Computed values

DFT-PBE gives Zn4SiGe3N8 (P1) (-2.4% [010] uniaxial strain) a volume of 12 Å³ per atom.
DFT-r2SCAN gives ZrCo2 (Fd-3m) a volume of 13 Å³ per atom. Experimentally, it has a volume of 13.89 Å³/atom (diffraction).
DFT-PBE predicts that AlGaAsSb (P3m1) ((0001) plane strained biaxially by +0.8%) has a volume of 27 Å³ per atom.
DFT-r2SCAN predicts that Rh2YSi2 (I4/mmm) (P = 4 GPa) has a volume of 16 Å³ per atom.
PET-OMat-S (machine-learned potential) predicts that Pb2NbCGe2 (P3m1) has a volume of 24 Å³ per atom.
MACE-MPA-0 (machine-learned potential) predicts that Cu3Ag3Sn2 (P4mm) has a volume of 17 Å³ per atom.
PET-MAD-S 1.6 (machine-learned potential) gives PtTiSi (Pnma) ((010) plane strained biaxially by -2%) a volume of 14 Å³ per atom.
rev-vdW-DF2 gives Ti3WSe2Te6 (P3m1) a volume of 25 Å³ per atom.
DFT-PBEsol predicts that Al3As2Sb (P3m1) has a volume of 25 Å³ per atom.
DFT-r2SCAN gives ordered In0.5Al0.5N (Pmc2_1) a volume of 13 Å³ per atom.
rev-vdW-DF2 predicts that PbGe2SiTe5 (P3m1) has a volume of 29 Å³ per atom.
DFT-PBEsol predicts that PdFeB2 (I-4m2) has a volume of 9 Å³ per atom.